{"formula": "Al2 Ga1 N4 Y1", "sg": "C2/m, #12", "case": "uniaxial strain ∥ [100]: -1%", "xc": "r2SCAN", "lattice constant a [Å]": 10.09, "lattice constant b [Å]": 3.054, "lattice constant c [Å]": 5.351, "density [g/cm³]": 5.484, "mean distance to the nearest neighbour [Å]": 2.048, "shortest distance from Al to its first shell of neighbours [Å]": 1.971}
{"formula": "W2MoS9", "sg": "Cmmm", "case": "at 0.5 GPa", "xc": "LDA", "calculated band gap [eV]": 0.00}
{"formula": "Co3 Ge1 Si2 Ti3", "sg": "P-62m, #189", "xc": "LDA (VWN)", "density of states within about 0.2 eV of the Fermi level [states/eV per atom]": 0.753}
{"formula": "Mo1 N2 Ti1", "sg": "P-3m1, #164", "xc": "PBEsol", "volume [Å³/atom]": 9.6}
{"formula": "Ag2 As1 Cl1 Tl2", "sg": "Pmn2_1, #31", "case": "uniaxial strain ∥ [001]: +2%", "xc": "PBE", "density of states within about 0.4 eV of the Fermi level [states/eV per atom]": 0.130, "energy relative to the unstrained cell [meV/atom]": 0.020, "uniaxial stress, positive in tension [GPa]": 0.210}
{"formula": "Cs4 F12 Mn3 Zn1", "sg": "R-3m, #166", "xc": "r2SCAN", "net moment [μB/atom]": 0.25}
{"formula": "GeBiSbS4", "sg": "I-4m2", "xc": "PET-MAD-S 1.6 (machine-learned potential)", "volume [Å³/atom]": 23.9}
{"formula": "B2 ScAg", "sg": "Pm-3m", "xc": "PBEsol+U", "remark": "without LO-TO splitting", "top optical phonon [cm-1]": 167}
{"formula": "defect chalcopyrite zinc gallium selenide", "xc": "PBE", "elastic constant C33 [GPa]": 59.96, "elastic constant C44 [GPa]": 31.92, "Poisson's ratio (Hill average)": 0.236, "longitudinal speed of sound in a polycrystal [km/s]": 3.724, "transverse speed of sound in a polycrystal [km/s]": 2.189, "elastic Debye temperature [K]": 246.8}
{"formula": "Al3 As2 P1", "sg": "Imm2, #44", "case": "same cell size and shape as Ga3PAs2", "xc": "PBE", "hole mass (harmonic mean over directions) [m_e]": 0.265}
{"formula": "In3GaTeSe3", "sg": "P3m1", "xc": "LDA", "remark": "doubtful: it includes the strain energy of another functional's geometry", "energy of formation [eV/atom]": -0.43}
{"formula": "Nb2Se5", "sg": "P2/m", "xc": "SevenNet-0 (machine-learned potential)", "volume [Å³/atom]": 30.0}
{"formula": "ScAlO3", "sg": "R3m", "xc": "PBE", "mean electron mass [m_e]": 1.61}
{"formula": "Fe1 Pt3 Si4", "sg": "R3, #146", "xc": "TPSS", "remark": "doubtful: it includes the strain energy of another functional's geometry", "energy of formation [eV/atom]": -0.42}
{"formula": "silver", "xc": "revPBE+D3(BJ)", "density of states within about 0.2 eV of the Fermi level [states/eV per atom]": 0.256, "mean Fermi velocity [10⁵ m/s]": 14.46, "shear modulus (Hill average) [GPa]": 39.43, "Young's modulus (Hill average) [GPa]": 106.4, "elastic constant C11 [GPa]": 145.1, "elastic constant C12 [GPa]": 103.9, "observed": "shear modulus = 29.5 GPa, Young's modulus = 82.7 GPa (293 K, isotropic aggregate), C11 = 124 GPa (A1, single crystal, 298 K, adiabatic), C12 = 93 GPa (single crystal, 300 K)"}
{"formula": "Hf1 Ni2 Si2", "sg": "I4/mmm, #139", "case": "uniaxial strain ∥ [001]: +2%", "xc": "PW91", "calculated band gap [eV]": 0.00}
{"formula": "Ba2 Ca1 O6 Os1", "sg": "Fm-3m, #225", "case": "under 6 GPa", "xc": "TPSS", "net moment [μB/atom]": 0.20}
{"formula": "K1 Se3 Ta1", "sg": "Pm-3m, #221", "xc": "PBEsol", "density of states within about 0.2 eV of the Fermi level [states/eV per atom]": 0.419}
{"formula": "Lu1 O3 Sc1", "sg": "P-3m1, #164", "xc": "MACE-MPA-0 (machine-learned potential)", "energy of formation [eV/atom]": -3.66}
{"formula": "Y2Ni3PCl", "sg": "R3m", "xc": "MS2", "density of states within about 0.2 eV of the Fermi level [states/eV per atom]": 0.494}
{"formula": "Hg3P2", "sg": "Pn-3m", "case": "on the lattice of Hg3As2", "xc": "PBEsol", "density of states within about 0.2 eV of the Fermi level [states/eV per atom]": 0.422}
{"formula": "Mg4ZrN4", "sg": "P-43m", "xc": "PBE", "static permittivity": 12.2}
{"formula": "Al1 In1 O3", "sg": "R32, #155", "case": "ε_biax = -4.5% in the (0001) plane", "xc": "PBEsol", "volume [Å³/atom]": 10.1}
{"formula": "GaTe", "case": "sheet, +1.6% biaxial strain in its plane", "xc": "PET-OMat-S+D3(BJ) (machine-learned potential)", "remark": "without LO-TO splitting", "top optical phonon [cm-1]": 275}